First-principles data

(100) wurtzite-derived GeMgN$_{2}$ surface, 13.9 Å film; HSE06@PBE; computed energy gap: 2.55 eV [experiment: GeMgN2 (Pna21): band gap = 4.28 eV (film, optical transmittance)]
(11$\bar{2}$0) Cd$_{3}$MgSe$_{2}$Te$_{2}$ surface in P3m1, 11.3 Å film; GGA-PBEsol; computed energy gap: 1.36 eV
(0001) β-N$_{4}$Si$_{3}$ surface, 7.3 Å film; HSE; computed energy gap: 3.28 eV [experiment: bulk N4Si3 (amorphous): band gap = 5.0 eV (approximate value)]
S$_{2}$W in P6$_{3}$/mmc; rev-vdW-DF2; computed energy gap: 0.85 eV [experiment: band gap = 1.35 eV (indirect)]
BiSb$_{3}$Se$_{2}$Te$_{4}$ in Pm, 2D sheet, 2 layers; PBE+rVV10L; computed energy gap: 0.38 eV
Lu$_{2}$O$_{2}$S in Ima2; HSE06@PBE; computed energy gap: 3.30 eV [experiment: Lu2O2S (P-3m1): band gap = 4.48 eV (powder, diffuse reflectance)]
KRbCrF6 (potassium rubidium chromium fluoride) in #216; GGA-PBE; computed energy gap: 0.00 eV
Si3GeSn2 in Imm2; DFT-LDA (remark: doubtful: the gap is so narrow that the bands may be crossed or inverted); computed energy gap: 0.12 eV
CaGaGeH in P3m1; PW91; computed energy gap: 0.60 eV
AsIn, (110) slab, about 9 Å thick, with P for the outermost As; WC; computed energy gap: 1.00 eV
(11$\bar{2}$0) Al$_{3}$AsGa$_{2}$P$_{4}$ surface in R3m, 3.9 Å film; GGA-PBE; computed energy gap: 2.03 eV
(100) O$_{6}$Sr$_{2}$TiZr surface in I4/m, 5.6 Å film; GGA-PBE; computed energy gap: 3.63 eV
Al3PAsSb in Cm; HSE06@PBE; computed energy gap: 1.47 eV
MnZnSe2 in P3m1, (11-20) surface, 6.1 Å film; GGA-PBEsol; computed energy gap: 0.38 eV
CdCu$_{3}$Th$_{8}$ in P422; r2SCAN+SOC; computed energy gap: 0.00 eV
4H-SiC in P63mc, (10-10) surface, 8.0 Å film, hydrogen-capped; DFT-LDA; computed energy gap: 2.70 eV [experiment: bulk SiC (4H, P63mc): band gap = 3.27 eV]
Mo$_{2}$Ta$_{2}$W in Fmmm; GGA-PBEsol; computed energy gap: 0.00 eV
Ga$_{2}$SeTe in P$\bar{3}$m1, 2D sheet, 3 layers; MS2; computed energy gap: 1.14 eV [experiment: GaTe0.5Se0.5 (alloy, monoclinic, C2/m): band gap = 1.8 eV (nanostructure, photoluminescence)]
(110) CsCl-type ClK surface, 15.9 Å film; PBE0@PBE; computed energy gap: 6.29 eV [experiment: bulk ClK (NaCl type, Fm-3m): band gap = 8.5 eV]
Ga$_{6}$S$_{3}$Se$_{2}$Te, 2D sheet; HSE06@PBE; computed energy gap: 2.69 eV
(110) zinc blende InSb surface in F$\bar{4}$3m, 11.7 Å film; BLYP; computed energy gap: 0.43 eV [experiment: bulk InSb (sphalerite, F-43m): band gap = 0.17 eV (300 K, direct)]
GaIn$_{2}$P$_{3}$ in P3m1; DFT-LDA; computed energy gap: 0.44 eV
In6Al in C2/m; PW91; computed energy gap: 0.00 eV
(111) cuprite Cu$_{2}$O surface, 7.3 Å film; PBE+U; computed energy gap: 0.83 eV [experiment: bulk Cu2O (Pn-3m): band gap = 2.1 eV (direct)]